Computed values

formula	space group	system	theory	remark	atomic volume [Å³/atom]	observed
rutile titanium(IV) oxide	#136	under uniaxial strain of -1.6% in the [001] direction	PBE+D3(BJ)-ATM	-	10.4	unstrained TiO2 (P42/mnm): volume 10.39 Å³/atom (diffraction)
Mg2ZrTiO6	P4/mmm	-	PBEsol	-	12.2	-
BaAgAs	P63/mmc	-	PBEsol	-	26.7	volume 27.32 Å³/atom (diffraction)
NiAs-type chromium monoantimonide	#194	under 10 GPa pressure	r²SCAN	doubtful	19.0	CrSb (P63/mmc) at ambient pressure: volume 19.88 Å³/atom (diffraction)
ZnSnO2	#12	-	r²SCAN	-	13.4	-
PtHfS4	#10	-	PBE+D3(BJ)	-	19.8	-
cadmium selenate	#63	-	SevenNet-l3i5 (machine-learned potential)	-	15.3	-
hexagonal GST147	#164	-	rev-vdW-DF2	-	31.6	-